First-principles data

As measured, unstrained BeO (P42/mnm) has a volume of 6.97 Å³/atom (diffraction). We ran r2SCAN-L on beta-BeO (-1% uniaxial strain along [001]) and found that its volume is 7.1 Å³ per atom.
We ran evGW0@r2SCAN on Ga2AlInAs3Sb [Cm] (+2% biaxial strain in the (100) plane) and found that its theoretical smallest direct gap is 0.758 eV.
We ran SevenNet-0 (machine-learned potential) on Ni$_{4}$RhTa [F-43m, No. 216] (+0.75% biaxial strain in the (001) plane) and found that its lowest optical phonon at the zone centre (negative if imaginary) is -34.41 cm⁻¹.
We ran DFT-HSE06 on LaAlTa2O8 [Cmmm] and found that its formation energy is -3.02 eV per atom.
When Al$_{6}$N$_{5}$P [P31m, No. 157] (-2.4% biaxial strain in the (0001) plane) is calculated with DFT-r2SCAN, the strain normal to the (0001) plane is 1.268 %.
We ran DFT-PBEsol on PdCo$_{2}$Mn [P4mm, No. 99] (at 6 GPa) and found that its lowest optical phonon at the zone centre (negative if imaginary) is 129.6 cm⁻¹.
When Zn$_{2}$Ca$_{2}$SrP$_{4}$ [C2/m, No. 12] is calculated with DFT-HSE06, the volume is 21.4 Å³ per atom.
When PbCa$_{2}$Te$_{3}$ [P-3m1, No. 164] is calculated with DFT-PBEsol, the formation energy is -1.20 eV per atom.
We ran LDA (VWN) on LuCsSeTe [R3m, No. 160] and found that its theoretical smallest direct gap is 1.425 eV.
When Zn$_{3}$Hg$_{2}$Se$_{4}$Te [R3m, No. 160] (+0.5% biaxial strain in the (0001) plane) is calculated with Hartree-Fock, the theoretical smallest direct gap is 6.237 eV.
We ran DFT-HSE06 on Ru3As7P5 [P1] (+1% uniaxial strain along [010]) and found that its theoretical band gap is 1.44 eV.
We ran DD-r2SCANH on SrCdSbH [P3m1] and found that its theoretical smallest direct gap is 2.019 eV.
When In$_{2}$GeTe [I-42d, No. 122] (+1.6% biaxial strain in the (001) plane, other dimensions held) is calculated with DFT-r2SCAN, the lowest optical phonon at the zone centre (negative if imaginary) is 43.83 cm⁻¹.
We ran r2SCAN+SOC on AuPdBa$_{2}$P$_{2}$ [Amm2, No. 38] and found that its theoretical band gap is 0.00 eV.
When Sc2ZrZnN [P4/mmm] is calculated with DFT-PBEsol, the volume is 16.6 Å³ per atom.
We ran DFT-r2SCAN on InZn$_{3}$LaCa [P3m1, No. 156] (on the lattice of BaLaZn3In) and found that its theoretical band gap is 0.00 eV.
When Ru$_{3}$CuNi$_{2}$Pt$_{2}$ [Fmmm, No. 69] (+1% biaxial strain in the (001) plane) is calculated with DFT-HSE06, the volume is 13.1 Å³ per atom.
We ran DFT-r2SCAN on Ga [Cmcm, No. 63] and found that its lowest optical phonon at the zone centre (negative if imaginary) is 51.18 cm⁻¹.
We ran DFT-r2SCAN on TlAgSe$_{2}$ [R-3m, No. 166] (+2.4% biaxial strain in the (11-20) plane) and found that its density of states within about 0.2 eV of the Fermi level is 0.595 states/eV per atom, its mean Fermi velocity is 4.691 10⁵ m/s and its mean in-plane stress, positive in tension is 1.681 GPa.
We ran DFT-PBEsol on Ga$_{3}$In$_{2}$As$_{2}$Sb$_{3}$ [R3m, No. 160] (+1% biaxial strain in the (10-10) plane) (remark: without LO-TO splitting) and found that its highest zone-center phonon frequency is 240 cm⁻¹.
When PdTiSi [P-62m, No. 189] is calculated with DFT-HSE06, the theoretical band gap is 0.00 eV.
When ordered Ga$_{0.5}$Al$_{0.5}$N [R-3m, No. 166] (at 8 GPa) is calculated with DFT-HSE06, the theoretical band gap is 4.06 eV.
We ran BLYP on MgRb$_{2}$SiTe$_{4}$ [I-42m, No. 121] and found that its elastic Debye temperature is 121.8 K.
When AlAgS$_{2}$ [R-3m, No. 166] is calculated with DFT-PBEsol, the shear modulus (Hill average) is 21.80 GPa, the Young's modulus (Hill average) is 59.82 GPa, the elastic constant C11 is 114.5 GPa, the elastic constant C12 is 35.51 GPa and the elastic constant C13 is 42.46 GPa.
When WCaSr$_{2}$O$_{6}$ [C2/m, No. 12] is calculated with DFT-PBEsol, the mean electronic relative permittivity is 4.375 and the long-wavelength refractive index (mean over directions) is 2.092.
We ran SCAN on NiPtSr [Imma, No. 74] (remark: doubtful: it includes the strain energy of another functional's geometry) and found that its formation energy is -0.55 eV per atom.
We ran DFT (LDA) on AlCuCa [P-6m2, No. 187] and found that its formation energy is -0.20 eV per atom.
We ran DFT-r2SCAN on monoclinic SnPbCaSrO6 [Pc] and found that its density is 6.744 g/cm³, its mean distance to the nearest neighbour is 2.147 Å, its lattice constant a is 5.697 Å, its lattice constant b is 5.849 Å, its lattice constant c is 9.916 Å and its β of the conventional cell is 125.0 °.
When Al$_{3}$NPAs [P3m1, No. 156] (+2% uniaxial strain along [1-100]) is calculated with DFT-r2SCAN, the mean transverse strain is -0.627 %.
When 2H-SiC [P6$_{3}$mc, No. 186] (+3% shear strain between [1-100] and [11-20]) is calculated with PET-OMAD-S (machine-learned potential), the energy relative to the unstrained cell is 5.475 meV/atom and the shear stress is 5.601 GPa.
When Cu$_{3}$O [P6$_{3}$22, No. 182] is calculated with DFT-PBEsol, the formation energy is -0.10 eV per atom.
In experiments on Sb2S2Se (alloy, Pnma), the band gap is 1.42 eV (film, optical transmission). When Sb2S2Se [R3m] is calculated with PBEsol+D3(BJ), the theoretical band gap is 0.43 eV.